Crystal & Symmetry & Case & Theory & Result & experiment \\
\hline
Cu4O3 & I41/amd & - & r2SCAN & a 5.803 Å; unit-cell edge length c 9.846 Å; crystal density 6.053 g/cm3; mean nearest-neighbor separation 1.860 Å; shortest Cu–X distance (X in the first shell) 1.827 Å; maximum distance from Cu to its first-shell neighbors 1.982 Å & a = 5.837, c = 9.932 Å, density = 6.04 g/cm³ (paramelaconite, tetragonal) \\
MnFe3Ni12 & P4/mmm & +1% uniaxial strain along [110] & PBEsol & a 3.513 Å; unit-cell edge length c 13.89 Å; crystal density 8.974 g/cm3; mean nearest-neighbor separation 2.458 Å; shortest Ni–X distance (X in the first shell) 2.448 Å; maximum distance from Ni to its first-shell neighbors 2.496 Å & - \\